Calculated properties

L12 TiAl3 / TPSS / E_f: -0.39 eV atom⁻¹ [experiment: TiAl3 (γ, I4/mmm): formation enthalpy = -142.3 kJ/mol]
high-temperature hexagonal CsCuCl3 (P63/mmc) / PBEsol (remark: doubtful: it includes the strain energy of another functional's geometry) / E_f: -1.16 eV atom⁻¹
Pd4InGe (P-6m2) / PBEsol (remark: doubtful: it includes the strain energy of another functional's geometry) / E_f: -0.44 eV atom⁻¹
Sn3C (P3m1) / r²SCAN+rVV10 / E_f: 0.56 eV atom⁻¹
WTiS3Se (P3m1) / r²SCAN+D3(BJ) / E_f: -1.10 eV atom⁻¹
Heusler ScCu2In (Fm-3m) / PBEsol / E_f: -0.37 eV atom⁻¹
HoCoSn (Pnma) / PBE / E_f: -0.49 eV atom⁻¹
CuTe (Fm-3m) / PBEsol / E_f: 0.01 eV atom⁻¹ [experiment: CuTe (Pmmn): formation enthalpy = -23.19 kJ/mol (powder, 298 K, high-speed emf)]
Ti3Hf2C2N3 (Imm2) / MACE-MPA-0 (machine-learned potential) / E_f: -1.47 eV atom⁻¹
ZrHfCN (R3m) / MACE-MPA-0 (machine-learned potential) / E_f: -1.43 eV atom⁻¹
SnTiS2Te2 (Pm) / optB88-vdW / E_f: -0.68 eV atom⁻¹
InGaAsSb (R3m) / PBE (remark: doubtful: it includes the strain energy of another functional's geometry) / E_f: -0.21 eV atom⁻¹
Eu2OTe (R-3m) / MACE-MPA-0 (machine-learned potential) / E_f: -2.07 eV atom⁻¹
Cd2AsI, isolated sheet / PET-OMat-S (machine-learned potential) / E_f: -0.30 eV atom⁻¹
Pb2ZrRuO6 (C2/m) / MS2 (remark: doubtful: it includes the strain energy of another functional's geometry) / E_f: -1.89 eV atom⁻¹
ThPt3 (Pm-3m) / r²SCAN+SOC / E_f: -1.09 eV atom⁻¹